Simulation summary

When B2NAs in R3m is calculated with AM05, the density of states within about 0.2 eV of the Fermi level is 0.057 states/eV per atom.
When ordered Ti0.75Hf0.25 in P63/mmc (keeping the Ti3Al lattice) is calculated with PBE, the density of states within about 0.2 eV of the Fermi level is 0.995 states/eV per atom.
When ZnCoTe2 in P3m1 ((11-20) in-plane biaxial strain of -0.75%) is calculated with PBE (remark: doubtful), the density of states within about 0.2 eV of the Fermi level is 0.554 states/eV per atom and the spin polarisation near the Fermi level is -17.59 %.
When Ag2La in Imma (keeping the LaZn2 lattice) is calculated with PBE, the density of states within about 0.2 eV of the Fermi level is 0.727 states/eV per atom.
When CoMn3B2 in Fmm2 is calculated with PBEsol, the density of states within about 0.2 eV of the Fermi level is 1.123 states/eV per atom, the spin polarisation near the Fermi level is 51.30 % and the largest spin moment on one atom is 1.276 μB.
As measured, SrRuO3 (perovskite, Pnma) has an ordered moment of 1.4 μB (for Ru, neutron diffraction). We ran WC on cubic SRO in Pm-3m and found that its density of states within about 0.2 eV of the Fermi level is 0.565 states/eV per atom, its spin polarisation near the Fermi level is 7.24 % and its largest spin moment on one atom is 0.767 μB.
When Ag2Mg in Cmcm (at p = 4 GPa) is calculated with WC (remark: doubtful: it relaxed to a cell whose proportions differ from the given one's by over 8%), the density of states within about 0.2 eV of the Fermi level is 0.285 states/eV per atom.
Experimentally, BiFeO3 (R3c) has an ordered moment of 3.9 μB (for Fe, give or take 0.2, including the spin that spreads onto neighbouring oxygen, at 5 K, by inelastic neutron scattering, on a single crystal). We ran PBE on rhombohedral bismuth ferrite (ε_biax = -4.5% in the (0001) plane, all other strains zero) (remark: not the ground state) and found that its density of states within about 0.2 eV of the Fermi level is 0.586 states/eV per atom, its spin polarisation near the Fermi level is -64.09 %, its largest spin moment on one atom is 2.726 μB and its mean in-plane stress, positive in tension is -13.85 GPa.
When ordered Sn0.5Ge0.5 in F-43m (uniaxially strained by +1% along [111]) is calculated with PBE, the density of states within about 0.2 eV of the Fermi level is 0.062 states/eV per atom, the energy relative to the unstrained cell is 0.632 meV/atom and the uniaxial stress, positive in tension is 0.770 GPa.
We ran TPSS on Sr2ZrNbO6 in P4/mmm and found that its density of states within about 0.2 eV of the Fermi level is 0.216 states/eV per atom.
When AlB2-type Zn2Sc (at p = 3 GPa) is calculated with WC, the density of states within about 0.2 eV of the Fermi level is 0.708 states/eV per atom and the mean Fermi velocity is 4.647 10⁵ m/s.
We ran LDA on copper gallium oxide in R3m ((10-10) in-plane biaxial strain of +1.2%) and found that its density of states within about 0.2 eV of the Fermi level is 0.340 states/eV per atom, its mean Fermi velocity is 1.756 10⁵ m/s, its energy relative to the unstrained cell is 1.104 meV/atom and its mean in-plane stress, positive in tension is 1.537 GPa.
We ran LDA on Pd3Zn3SnGe in Pm and found that its density of states within about 0.2 eV of the Fermi level is 0.289 states/eV per atom.
We ran revPBE on B2 MgY in Pm-3m and found that its density of states within about 0.2 eV of the Fermi level is 1.275 states/eV per atom and its mean Fermi velocity is 3.094 10⁵ m/s.
We ran PBE on CsCl-type PdMg in Pm-3m and found that its density of states within about 0.2 eV of the Fermi level is 0.458 states/eV per atom and its mean Fermi velocity is 7.892 10⁵ m/s.
We ran TPSS on copper indium oxide in P4mm (at p = 8 GPa) and found that its density of states within about 0.2 eV of the Fermi level is 0.269 states/eV per atom and its mean Fermi velocity is 6.067 10⁵ m/s.
We ran PBEsol on NbP in P-6m2 (-1.5% biaxial strain in the (0001) plane) and found that its density of states within about 0.2 eV of the Fermi level is 0.212 states/eV per atom, its mean Fermi velocity is 3.178 10⁵ m/s, its energy relative to the unstrained cell is 6.686 meV/atom and its mean in-plane stress, positive in tension is -4.468 GPa.
As measured, Pd3Fe (Pm-3m) has a C11 of 206 GPa (L12 ordered (Cu3Au type), 80 K). We ran PBE on L12 Pd3Fe and found that its density of states within about 0.2 eV of the Fermi level is 0.915 states/eV per atom, its mean Fermi velocity is 2.941 10⁵ m/s, its spin polarisation near the Fermi level is -50.34 %, its shear modulus (Hill average) is 66.48 GPa, its Young's modulus (Hill average) is 176.3 GPa and its elastic constant C11 is 223.7 GPa.
When TlCuF4 in R-3m is calculated with PBE+U, the density of states within about 0.2 eV of the Fermi level is 0.556 states/eV per atom, the spin polarisation near the Fermi level is -70.83 % and the largest spin moment on one atom is 0.569 μB.
When titanium nitride is calculated with PBEsol, the density of states within about 0.2 eV of the Fermi level is 0.418 states/eV per atom and the mean Fermi velocity is 7.133 10⁵ m/s.
When Cd3Al2Sn3C2 in P-6m2 (at 3 GPa) is calculated with LDA, the density of states within about 0.2 eV of the Fermi level is 0.417 states/eV per atom.
We ran PBE on InAl2As in P63/mmc (at p = 2 GPa) and found that its density of states within about 0.2 eV of the Fermi level is 0.428 states/eV per atom.
When NbLi4O4 in I4/m ((001) in-plane biaxial strain of +1%) is calculated with PBEsol, the density of states within about 0.2 eV of the Fermi level is 0.030 states/eV per atom, the energy relative to the unstrained cell is 0.686 meV/atom and the mean in-plane stress, positive in tension is 1.391 GPa.
When TaZrSi2 in Pmmm is calculated with PBEsol, the density of states within about 0.2 eV of the Fermi level is 0.539 states/eV per atom.
We ran r²SCAN on InAu in Cmmm (at p = 6 GPa) and found that its density of states within about 0.2 eV of the Fermi level is 0.244 states/eV per atom.
We ran LDA on Pd2LaGe2 in I4/mmm (at p = 2 GPa) and found that its density of states within about 0.2 eV of the Fermi level is 0.573 states/eV per atom.
When NbN in Fm-3m is calculated with PBE, the density of states within about 0.2 eV of the Fermi level is 0.464 states/eV per atom and the mean Fermi velocity is 8.360 10⁵ m/s.
When ordered InP0.2As0.4Sb0.4 in R3m ((0001) in-plane biaxial strain of -1.5%) is calculated with PBE (remark: doubtful), the density of states within about 0.2 eV of the Fermi level is 0.045 states/eV per atom.
When ordered Sn0.1Si0.4Ge0.5 in R3m ((10-10) in-plane biaxial strain of -1.5%) is calculated with PBEsol, the density of states within about 0.2 eV of the Fermi level is 0.068 states/eV per atom, the energy relative to the unstrained cell is 5.163 meV/atom and the mean in-plane stress, positive in tension is -2.355 GPa.
We ran PBE on Pt2V in Immm (keeping the VNi2 lattice) and found that its density of states within about 0.2 eV of the Fermi level is 0.495 states/eV per atom and its mean Fermi velocity is 6.080 10⁵ m/s.
When NbTiN2 in P-6m2 is calculated with r²SCAN, the density of states within about 0.2 eV of the Fermi level is 0.451 states/eV per atom and the mean Fermi velocity is 3.722 10⁵ m/s.
We ran optB88-vdW on Al3NiPt in P3m1 ((11-20) in-plane biaxial strain of -1.5%) and found that its density of states within about 0.2 eV of the Fermi level is 0.207 states/eV per atom.